DFT results

Within TPSS, D022 TaNi$_{3}$ (space group No. 139) is found to have a volume per atom of 12.1 Å^3/atom. Experiment gives TaNi3 (I4/mmm) a volume of 12.26 Å³/atom (diffraction).
fcc titanium was studied in SCAN, where its volume per atom equals 17.3 Å^3/atom. When Ti (P63/mmc) is measured, the volume is 17.66 Å³/atom (diffraction).